{"formula": "rhombohedral PbZrO3", "sg": "R-3, #148", "measured": "PbZrO3 (Pbam): volume = 14.25 Å³/atom (300 K, diffraction)", "xc": "r2SCAN+rVV10", "mean atomic volume [Å3/atom]": 16.3}
{"formula": "Pb2CdS2Se", "sg": "Imm2", "xc": "DFT-r2SCAN", "mean atomic volume [Å3/atom]": 25.5}